According to r2SCAN, CaCuMg in Cmcm has a stiffness coefficient c44 of 15.9 GPa, a stiffness coefficient c55 of 38.9 GPa and a stiffness coefficient c66 of 23.1 GPa.
According to r2SCAN, Ho2Mo2C3 in C2/m has a shortest Mo–C distance of 2.02 Å and a shortest Ho–C distance of 2.41 Å.
At the r2SCAN level, Sr2CaAmO6 in P21/c shows a magnitude of ms(Am) with SOC of 2.95 μB and a total ms (with SOC) of 2.88 μB per formula unit.
At the r2SCAN level, CaGeWO6 in P-31c shows an ab-plane effective electron mass of 0.67 m0.
According to r²SCAN+U, CuPtTaO6 in P42nm has a calculated band gap in the semiconducting spin channel of 1.85 eV.
At the r²SCAN+U level, F₆FeRh in P3̄1c shows a valence-band effective DOS at 300 K of 8.8e+20 cm^-3, a ΔE to next VB (same spin) of 0.00 eV and an energy distance to the opposite-spin VBM of 0.08 eV.
According to r2SCAN, Fe₂GaRu in P4/mmm has a ΔEf of -0.14 eV per atom.
According to r2SCAN, Ag₂BiS₄Sb in Imma has a 4d orbital population per Ag atom (occupied states) of 9.9, an occupied Ag 4d band centre relative to the VBM of -3.63 eV, a 6s orbital population per Bi atom (occupied states) of 2.0, an occupied Bi 6s band centre relative to the VBM of -10.74 eV, a 6p orbital population per Bi atom (occupied states) of 2.2 and a 5s orbital population per Sb atom (occupied states) of 2.0.
At the r2SCAN level, K3Rh(C2O4)2Cl2·4H2O in C2/m shows a bulk modulus B of 24 GPa.
At the r2SCAN level, SbSc₂Se in Pnma shows a mean Bader atomic volume of scandium of 12.0 Å³, a mean Bader atomic volume of antimony of 39.7 Å³ and a mean Bader atomic volume of selenium of 29.9 Å³.
At the r2SCAN level, Cd₄La₆Pd₁₃ in Im3̄m shows a bare plasma frequency ωpl of 2.65 eV, a vF,rms of 4.30 ×10⁵ m/s and an interconnect figure of merit ρλ of 31.0 ×10⁻¹⁶ Ω m².
According to r2SCAN, Fe₆GaTi in Cmmm has a product of resistivity and electron mean free path along the least favourable axis of 18.5 ×10⁻¹⁶ Ω m² and a transport spin polarization of 48 %.
At the r²SCAN+rVV10 level, Br₄F₂K₂Re in C2/m shows a ΔE to next VB (same spin) of 0.06 eV.
According to r2SCAN, AgZn8Ga6 in R-3 has a volume-normalised absorption cross-section of a small spherical particle in water over 400–700 nm of 4.7 μm²/μm³ and a volume-normalised absorption cross-section of a small spherical particle in water over 700–1350 nm of 1.3 μm²/μm³.
At the r²SCAN+U level, TlCrO3 in Pnma shows a largest on-site spin moment (sphere-integrated) of 2.41 μB, an average spin splitting within 1 eV below the valence band maximum of 0.022 eV, an average spin splitting in the lowest 1 eV of unoccupied states of 0.025 eV and an energy by which the best altermagnetic configuration is favored over the best non-altermagnetic one of 3.6 meV per magnetic atom. Measurements on TlCrO3 (Pnma) find an ordered moment of 2.46 μB (for Cr, 1.5 K, neutron powder diffraction).
At the r²SCAN+rVV10 level, S₃SeSnZr in Pmn2₁ shows a hole DOS effective mass of 2.7 m0, a valence-band effective DOS at 300 K of 1.1e+20 cm^-3 and a ΔE(VB1–VB2) of 0.04 eV.